Within Tersoff (force field), beta-BeO is found to have a volume of 7.9 Å³/atom. When it is measured, the volume is 6.97 Å³/atom (diffraction).

Within DFT (PBEsol), monoclinic GeHfO8Zr2 (P2/m) is found to have a volume of 10.5 Å³/atom.

Sr2ZrHfO6 (Amm2) was studied in DFT (PBE), where its volume equals 14.4 Å³/atom.

rhombohedral Ga3InO6 (R3) was studied in DFT (PBE), where its volume equals 10.8 Å³/atom.

Within DFT (PBE), orthorhombic HfO8Zr3 (Cmmm) is found to have a volume of 13.0 Å³/atom.

Ga3As2Sb (Cm) (-1.6% uniaxial strain along [001]) was studied in PET-OMat-S (machine-learned potential), where its volume equals 25.6 Å³/atom.

Within DFT (r2SCAN), In4Al2PSb5 (P3m1) is found to have a volume of 31.6 Å³/atom.

orthorhombic AlGa3P4 (Amm2) was studied in rSCAN, where its volume equals 20.5 Å³/atom.

Within RPBE, cubic CdMn (Pm-3m) (remark: not the ground state) is found to have a volume of 19.0 Å³/atom.

Within DFT (PBE), tetragonal Ba2O9PbSn3 (P4/mmm) is found to have a volume of 14.4 Å³/atom.

Within DFT (PBE), rhombohedral Mg3O4Zn (R3m) (ε_biax = +2% in the (0001) plane) is found to have a volume of 10.1 Å³/atom.

Within DFT (PBE), body-centered tetragonal In (at 3 GPa) is found to have a volume of 25.7 Å³/atom. Experimentally, In (I4/mmm) at ambient pressure has a volume of 26.14 Å³/atom (diffraction).